YLu3Ni4Sb4 (space group P-43m) by r2SCAN meta-GGA -> calculated band gap 0.33 eV
Mo (space group Im-3m) by DFT (PBEsol) -> density of states within about 0.2 eV of the Fermi level 0.612 states/eV per atom, mean Fermi velocity 8.069 10⁵ m/s
2H-WTe2 by DFT-LDA -> calculated band gap 0.79 eV [measured: WTe2 (6-layer polytype, Pmn21): band gap 0.03 eV (film, doped, 2 layers, 10 K, ARPES)]
CoIr (space group P4/nmm), P4/nmm ordering, 50% unlike pairs by PET-OMat-S (machine-learned potential) -> energy relative to the P4/nmm order with 17% unlike pairs -4.944 meV/atom
Na2SO (space group P31m), under biaxial strain of +2% in the (0001) plane by PBE0@PBE -> calculated smallest direct gap 3.670 eV
ZrSi2N4 (space group Pm) by BLYP -> calculated band gap 2.17 eV
tetragonal SrTiO3 (space group I4/mcm) by PET-OMAD-S (machine-learned potential) -> volume 11.7 Å³ per atom [measured: volume 11.84 Å³/atom (diffraction)]
GaBN2 (space group P3m1) by r2SCAN meta-GGA -> calculated smallest direct gap 3.421 eV
Ti2ZrMoC4 (space group P2/m) by LAK -> density of states within about 0.2 eV of the Fermi level 0.360 states/eV per atom
CuZn2O3 (space group P3m1) by SevenNet-0 (machine-learned potential) -> volume 12.2 Å³ per atom
IrPtS2Te2 (space group Cm) by PBE+D3(BJ) -> shortest distance from Te to its first shell of neighbours 2.593 Å, longest distance from Te to its first shell of neighbours 2.638 Å
Eu4SrO5 (space group I4/m) by PBE+U -> largest spin moment on one atom 6.720 μB